{"formula": "RhSn₂", "sg": "Fm3̄m, #225", "xc": "DFT-PBEsol", "mean density of states in a window of roughly ±0.2 eV centred on EF [states/eV per atom]": 0.396, "mean magnitude of the group velocity on the Fermi surface [10⁵ m/s]": 8.148, "shear modulus (VRH average) [GPa]": 34.03, "E_VRH [GPa]": 92.91, "elastic modulus C11 [GPa]": 164.7, "elastic modulus C12 [GPa]": 89.88}
{"formula": "Ti₄MoCu₃", "sg": "P4/mmm, #123", "case": "-2.4% axial strain along [100] at fixed cross-section", "xc": "DFT-r2SCAN", "mean density of states in a window of roughly ±0.2 eV centred on EF [states/eV per atom]": 0.779, "spin polarization near the Fermi level [%]": 1.36, "highest spin moment of any atom [μB]": 0.746, "E_strained − E_unstrained [meV/atom]": 6.317, "axial stress under uniaxial loading (tensile positive) [GPa]": -5.218}
{"formula": "Ba₂FeMoO₆ (barium iron molybdate)", "sg": "P4/mmm, #123", "xc": "TASK", "mean density of states in a window of roughly ±0.2 eV centred on EF [states/eV per atom]": 0.298, "spin polarization near the Fermi level [%]": 6.28, "highest spin moment of any atom [μB]": 4.136, "experimental value": "Ba2FeMoO6 (Fm-3m): ordered moment = 4.1 μB (for Fe, 10 K, neutron powder diffraction)"}
{"formula": "MgNbRh₂", "sg": "Fm3̄m, #225", "xc": "HISS", "mean density of states in a window of roughly ±0.2 eV centred on EF [states/eV per atom]": 0.567, "mean magnitude of the group velocity on the Fermi surface [10⁵ m/s]": 3.851, "elastic modulus C11 [GPa]": 113.9, "elastic modulus C12 [GPa]": 253.5, "elastic modulus C44 [GPa]": 85.73}
{"formula": "Zr₅Mo₂", "sg": "I4/mmm, #139", "xc": "vdW-DF-C09", "mean density of states in a window of roughly ±0.2 eV centred on EF [states/eV per atom]": 1.179}
{"formula": "Pt₅Li", "sg": "P4/mmm, #123", "xc": "DFT-PBEsol", "mean density of states in a window of roughly ±0.2 eV centred on EF [states/eV per atom]": 1.349, "shear modulus (VRH average) [GPa]": 64.05, "E_VRH [GPa]": 166.8, "elastic modulus C11 [GPa]": 349.4, "elastic modulus C12 [GPa]": 95.72, "elastic modulus C13 [GPa]": 112.2}
{"formula": "ZrMoSi", "sg": "P6̄2m, #189", "xc": "r2SCAN+rVV10", "mean density of states in a window of roughly ±0.2 eV centred on EF [states/eV per atom]": 1.031, "total energy with respect to the Pnma structure [meV/atom]": 94.29}
{"formula": "Cu₂AsCl", "sg": "P3m1, #156", "case": "under 3 GPa", "xc": "r2SCAN+D3(BJ)", "mean density of states in a window of roughly ±0.2 eV centred on EF [states/eV per atom]": 0.359, "mean magnitude of the group velocity on the Fermi surface [10⁵ m/s]": 5.156}
{"formula": "UNiGa", "sg": "P6̄2m, #189", "xc": "DFT (LDA)", "mean density of states in a window of roughly ±0.2 eV centred on EF [states/eV per atom]": 1.861, "spin polarization near the Fermi level [%]": 69.19, "highest spin moment of any atom [μB]": 1.532}
{"formula": "MoAs₂ (molybdenum diarsenide)", "sg": "Cmc2₁, #36", "xc": "AM05", "mean density of states in a window of roughly ±0.2 eV centred on EF [states/eV per atom]": 0.206}
{"formula": "Hg₂PbBi₅", "sg": "Cm, #8", "xc": "DFT-PBEsol", "mean density of states in a window of roughly ±0.2 eV centred on EF [states/eV per atom]": 0.488}
{"formula": "ScMoN2", "sg": "Pmm2", "xc": "MS-PBEl", "mean density of states in a window of roughly ±0.2 eV centred on EF [states/eV per atom]": 0.666, "mean magnitude of the group velocity on the Fermi surface [10⁵ m/s]": 2.225}
{"formula": "CaLi₂Ga", "sg": "Fm3̄m, #225", "xc": "AM05", "mean density of states in a window of roughly ±0.2 eV centred on EF [states/eV per atom]": 0.719, "mean magnitude of the group velocity on the Fermi surface [10⁵ m/s]": 3.623}
{"formula": "Sc2Se", "sg": "P-3m1", "xc": "OFR2", "mean density of states in a window of roughly ±0.2 eV centred on EF [states/eV per atom]": 0.988}
{"formula": "ZrPt₆Ag", "sg": "P4/mmm, #123", "case": "(001) plane strained biaxially by -1.2%", "xc": "WC", "mean density of states in a window of roughly ±0.2 eV centred on EF [states/eV per atom]": 0.835}
{"formula": "Ta₈Hg", "sg": "I4/mmm, #139", "case": "+0.8% strain applied along the [110] axis", "xc": "DFT-PBEsol", "mean density of states in a window of roughly ±0.2 eV centred on EF [states/eV per atom]": 0.830, "E_strained − E_unstrained [meV/atom]": 0.695, "axial stress under uniaxial loading (tensile positive) [GPa]": 1.617}